DFT results

Compound & Symmetry & Case & Method & Result & experiment \\
\hline
mercury zinc telluride (Hg3ZnTe4) & Pm, No. 6 & -1.2% uniaxial strain parallel to [100] & r2SCAN & lattice constant a 7.410 Å; lattice constant b 4.563 Å; lattice constant c 7.922 Å; density 7.300 g/cm³; mean distance to the nearest neighbour 2.744 Å; shortest distance from Te to its first shell of neighbours 2.653 Å & - \\
cadmium mercury zinc sulfide (CdHg3ZnS5) & R3m, No. 160 & - & r2SCAN & lattice constant a 4.094 Å; lattice constant c 50.75 Å; density 6.357 g/cm³; mean distance to the nearest neighbour 2.484 Å & - \\
tantalum(IV) selenide (TaSe2) & R-3m, No. 166 & biaxial ε∥ = +2%, (0001) plane & r2SCAN+D3(BJ) & lattice constant a 3.549 Å; lattice constant c 19.07 Å; density 8.119 g/cm³; mean distance to the nearest neighbour 2.602 Å; shortest distance from Se to its first shell of neighbours 2.602 Å; longest distance from Se to its first shell of neighbours 2.602 Å & unstrained TaSe2 (CdCl2 type, R-3m): a = 3.446, c = 19.101 Å (X-ray powder diffraction), density 8.593 g/cm³ (powder, X-ray density) \\
lead zinc sulfide (PbZnS2) & Pmn2_1, No. 31 & under an applied pressure of 1 GPa & r2SCAN & lattice constant a 3.917 Å; lattice constant b 11.47 Å; lattice constant c 4.491 Å; density 5.540 g/cm³; mean distance to the nearest neighbour 2.470 Å & - \\
wulfenite (PbMoO4) & I41/a & at 6 GPa & r2SCAN & lattice constant a 5.358 Å; lattice constant c 11.68 Å; density 7.277 g/cm³; mean distance to the nearest neighbour 1.899 Å; shortest distance from Pb to its first shell of neighbours 2.539 Å; longest distance from Pb to its first shell of neighbours 2.564 Å & PbMoO4 (I41/a) at ambient pressure: density 6.75 g/cm³; PbMoO4 (scheelite, I41/a) at ambient pressure: a = 5.44, c = 12.11 Å (298 K) \\
D019 Co3Mo & - & - & r2SCAN & lattice constant a 5.047 Å; lattice constant c 4.112 Å; density 9.985 g/cm³; mean distance to the nearest neighbour 2.483 Å & a = 5.125, c = 4.112 Å (diffraction) \\
lutetium tungsten oxide (LuWO4) & P2/c, No. 13 & under an applied pressure of 20 GPa & r2SCAN & lattice constant a 4.930 Å; lattice constant b 5.231 Å; lattice constant c 5.029 Å; density 10.94 g/cm³; mean distance to the nearest neighbour 1.924 Å; shortest distance from O to its first shell of neighbours 1.824 Å & - \\
intermetallic MoW3 & Immm, No. 71 & biaxial ε∥ = -2%, (010) plane & r2SCAN & lattice constant a 3.100 Å; lattice constant b 4.547 Å; lattice constant c 8.774 Å; density 17.39 g/cm³; mean distance to the nearest neighbour 2.685 Å; shortest distance from Mo to its first shell of neighbours 2.683 Å & - \\